Simulation summary

Task: estimate the SCAN result for Heusler TaCo2Ga.
Answer: magnetic moment 0.50 μB per atom

Q: What does M05 give for As at the Mo position in wolframite-type magnesium molybdate (P2/c, #13) (1 of 4 replaced)?
A: The computed widest gap near the Fermi level is 2.267 eV, the computed gap between filled and empty levels is 2.255 eV, the net spin moment of the cell is 1 μB and the largest spin moment on one atom is 0.443 μB.
In experiments on MgMoO4 (C2/m), the optical gap is 4.97 eV (the energy at which the edge's Urbach tails converge, from 100 to 500 K, by optical absorption, on a single crystal).

Task: estimate the r²SCAN result for CoNiCuAl3(110) surface (P4mm, #99) (4.1 Å thick film) (remark: doubtful: it includes the strain energy of another functional's geometry).
Answer: surface energy 1.77 J/m²

Q: What does HSE03 give for AuAg2Sn (P4/mmm, #123)?
A: The density of states within about 0.4 eV of the Fermi level is 0.267 states/eV per atom.